Simulation summary

With PET-OMat-S (machine-learned potential), we obtain for KHg4As3 (potassium mercury arsenide) (No. 123) (remark: doubtful: it relaxed to a cell whose proportions differ from the given one's by over 8%) a C44 of 6.25 GPa, a Poisson's ratio (Voigt–Reuss–Hill average) of 0.424, a polycrystalline longitudinal elastic wave velocity v_l of 2.253 km/s, a transverse acoustic velocity v_T in polycrystalline form of 0.816 km/s and a Debye temperature from elastic constants of 91.69 K.

Calculations on half-Heusler HfPtGe with PW91 yield a heat of formation of -0.98 eV atom⁻¹.

Calculations on Si6Ge3CSn2 (Cm) (-1.5% biaxial strain in the (001) plane) with DFT-PBE yield a density of electronic states g(E) within roughly 0.4 eV on either side of the Fermi level of 0.139 states/eV per atom, a total energy per atom referenced to zero strain of 4.332 meV atom⁻¹ and a mean in-plane stress σ_∥ (positive = tensile) of -1.941 GPa.

Calculations on Mg4SSeTe2 (R3m) with DFT-PBE yield an electron effective mass m* of 0.21 m_0.

Calculations on K2Ni2Si2O7 (No. 162) with DFT-r2SCAN yield a maximum atom-resolved spin moment of 1.710 μ_B.

Calculations on Mn3Co3Pt2 intermetallic (No. 99) (uniaxial strain ∥ [110]: -2.4%) with DFT-PBE (remark: not the ground state) yield a magnetic moment of 2.05 μ_B/atom.

Calculations on AuGaOS (No. 156) (keeping the AgGaOS lattice) with DFT-PBEsol yield a mean distance to the closest neighbouring atom of 2.154 angstrom and an average nearest-neighbor distance at the 4-coordinate Au site of 2.447 angstrom.

Calculations on LiMn3F7 (lithium manganese fluoride) (No. 15) with PBE+U yield a magnetic moment of 0.00 μ_B/atom.

With DFT-PBEsol, we obtain for Co6Ge2Si (No. 174) a magnetic moment of 0.61 μ_B/atom.

With DFT-PBE, we obtain for PbPtCl6 (R-3m) a calculated density of 3.638 g/cm3, a mean distance to the closest neighbouring atom of 2.423 angstrom, an a of 11.63 angstrom, a cell length c of 7.183 angstrom and a d_avg (Cl site to first-shell neighbours) of 2.350 angstrom.

With DFT-PBE, we obtain for a sheet of GeBiSbTe4 (+2% uniaxial strain in its plane, at right angles to a shortest lattice vector) a m_h* (harmonic average over directions) of 0.613 m_0, a total energy per atom referenced to zero strain of 2.144 meV atom⁻¹ and a σ_2D (uniaxial, tensile positive) of 1.571 N/m.

With DFT-PBEsol, we obtain for ordered Sc0.4Ga0.4Al0.2N (No. 160) a computed direct band gap of 2.128 eV.

Calculations on Nb2CPb (No. 194) with DFT-PBEsol yield a lowest zone-centre optic mode frequency (negative when imaginary) of 51.18 cm-1.

With revPBE, we obtain for ZnSnO2 (zinc tin oxide) (No. 99) a computed bandgap energy of 1.53 eV.

Calculations on zinc-blende CuCl (No. 216) with PW91 yield a Poisson's ratio (Voigt–Reuss–Hill average) of 0.402, a polycrystalline longitudinal elastic wave velocity v_l of 3.940 km/s, a transverse acoustic velocity v_T in polycrystalline form of 1.596 km/s and a Debye temperature from elastic constants of 198.6 K. In experiments on CuCl (F-43m), the Poisson's ratio is 0.396 (zincblende, Hill average from single-crystal stiffnesses, ultrasonic pulse), the longitudinal speed of sound is 3.512 km/s (zincblende, Hill average from single-crystal stiffnesses, ultrasonic pulse), the transverse speed of sound is 1.456 km/s (zincblende, Hill average from single-crystal stiffnesses, ultrasonic pulse) and the Debye temperature is 179 K.

Calculations on ordered Ga0.875Al0.125Sb (No. 156) with PET-OMAD-S (machine-learned potential) yield a C44 of 22.59 GPa.

Calculations on GaAl2BN4 (No. 1) with mBJ (remark: doubtful: the cells may differ in a second way, such as a distortion that only some of them made, so their differences needn't come from the stated change) yield a m_h* (harmonic average over directions) of 2.286 m_0.

Calculations on AlB2-type YB2 (P6/mmm) (+2% biaxial strain in the (0001) plane) with DFT-PBE yield a computed bandgap energy of 0.00 eV. In the lab, unstrained YB2 (P6/mmm) shows a band gap of 0 eV (metallic, no gap).

Calculations on NaCuNb2O6 (R3) with MACE-MPA-0 (machine-learned potential) yield a heat of formation of -2.24 eV atom⁻¹.

With DFT-PBE, we obtain for CuRh2O4 (copper rhodium oxide) (No. 227) (remark: doubtful) a density of electronic states g(E) within roughly 0.4 eV on either side of the Fermi level of 0.669 states/eV per atom.

With PET-MAD-S 1.6 (machine-learned potential), we obtain for antifluorite Li2Te (No. 225) (uniaxial strain ∥ [001]: +1.5%) (remark: without LO-TO splitting) a highest optical phonon frequency at Γ of 289 cm-1.

With DFT-r2SCAN, we obtain for Na3NbSe4 (I-43m) a total (electronic + ionic) dielectric constant of 14.0.

Calculations on AuAlAsBr (No. 160) with DFT-PBE (remark: without LO-TO splitting) yield a highest optical phonon frequency at Γ of 364 cm-1.

With AM05, we obtain for ordered Sc0.5Al0.5N (No. 156) a heat of formation of -1.64 eV atom⁻¹.